Computed values

PBEsol run on Ga12Sn3Sb6TeS2 (Fmm2, orthorhombic) finished: highest zone-centre vibration of the computed cell = 251.9 cm⁻¹, energy of mixing from Ga4SnSb2Te and Ga4SnSb2S in the Fmm2 structure = -4.712 meV/atom, Poisson's ratio (Hill average) = 0.286, longitudinal speed of sound in a polycrystal = 3.852 km/s, transverse speed of sound in a polycrystal = 2.108 km/s, elastic Debye temperature = 232.0 K
LC-ωPBE run on Ga2Se3S2 (Cm, monoclinic) finished: theoretical band gap = 7.37 eV
LDA run on FeGa2Al6 (P-62m, hexagonal), (10-10) face, film 18.2 angstroms in thickness finished: net magnetic moment = 0.04 μB per atom
HSE06 run on D03 Fe3Ge, (110) face, film 8.0 angstroms in thickness finished: net magnetic moment = 2.17 μB per atom
LDA run on AlPSe3 (R3), sheet, 2 layers (remark: doubtful) finished: electron affinity = 4.27 eV
r2SCAN-L run on SrPt5Sb (P-1, triclinic), point defect Vac_Sb^{0}, 42-atom supercell, referenced to the pure elements (remark: doubtful: it includes the strain energy of another functional's geometry) finished: formation energy = 2.63 eV
HSEsol run on VPdAu (I4mm), (110) surface, 5.8 Å film finished: theoretical band gap = 0.00 eV
PBEsol+DMFT run on TaFe4In (F-43m, cubic), point defect In_Fe^{0}, 24-atom supercell finished: largest lasting moment of a d shell in the paramagnet = 1.162 μB, largest instantaneous moment of a d shell = 2.080 μB
r2SCAN run on InGeS3, point defect Zn_In in a sheet, 1 out of 8 finished: substitution energy = 1.52 eV
HSE06 run on CaWO4 (calcium tungstate) (P2/c, monoclinic), (010) face, film 5.8 angstroms in thickness finished: theoretical band gap = 6.05 eV
PBEsol run on carbon nitride imide (HC2N3) finished: volume = 5.7 Å³ per atom
r2SCAN+SOC run on SrCaAu2Ga2 (P-3m1, trigonal), (11-20) face, film 6.8 angstroms in thickness finished: density of states within about 0.2 eV of the Fermi level = 0.670 states/eV per atom
LDA run on CdZnS2 (P-4m2, tetragonal), (100) face, film 13.8 angstroms in thickness finished: electron affinity = 4.23 eV
rVV10 run on Ag2Cu3 (P4/nmm, tetragonal) finished: density of states within about 0.4 eV of the Fermi level = 0.295 states/eV per atom
r2SCAN run on LuHOSe (P21/m, monoclinic), (100) face, film 15.2 angstroms in thickness finished: theoretical smallest direct gap = 3.160 eV
r2SCAN run on Co2Pt2Ni5 (C2/m) finished: lattice constant a = 10.78 Å, lattice constant b = 3.631 Å, lattice constant c = 5.724 Å, density = 12.53 g/cm³, mean distance to the nearest neighbour = 2.479 Å, β of the conventional cell = 108.5 °
PBEsol+D3(BJ) run on diamond (carbon), point defect Cl_C, 1 out of 54 finished: theoretical widest gap near the Fermi level = 1.894 eV, theoretical gap between filled and empty levels = 0.000 eV [lab value: undoped C (diamond, Fd-3m): band gap = 5.47 eV]
PBEsol run on Hf2WTiO8 (Imm2, orthorhombic), (010) face, film 10.1 angstroms in thickness (remark: doubtful) finished: work function = 3.84 eV
TPSS run on PdPtNi2GeTi (P4mm, tetragonal) (remark: doubtful: it includes the strain energy of another functional's geometry) finished: energy of mixing from Pd2Ni2GeTi and Pt2Ni2GeTi in the P4mm structure = 23.81 meV/atom
PBEsol run on Ca3Ni4In4, (001)-cut slab, thickness t ≈ 8 Å (ordered-cell indices) finished: density of states within about 0.2 eV of the Fermi level = 0.764 states/eV per atom
rVV10 run on SrS2O6 (strontium dithionate) (R3, rhombohedral) finished: lowest optical phonon at the zone centre (negative if imaginary) = 77.76 cm⁻¹
PBEsol run on SrAu2SnS4 (I222) finished: theoretical band gap = 0.74 eV
N12 run on MgRh4Zn3 (R-3m, rhombohedral), (11-20) face, film 6.4 angstroms in thickness finished: work function = 4.38 eV
HSE06 run on Mg3ZnAg2F10 (Cm, monoclinic) finished: theoretical band gap = 4.08 eV